{"formula": "wurtzite GaN", "sg": "P63mc", "xc": "PET-OMat-S (machine-learned potential)", "remark": "without LO-TO splitting", "highest optical phonon frequency at Γ [cm^-1]": 668, "observed": "highest zone-centre phonon 692 cm⁻¹ (300 K, inelastic x-ray scattering)"}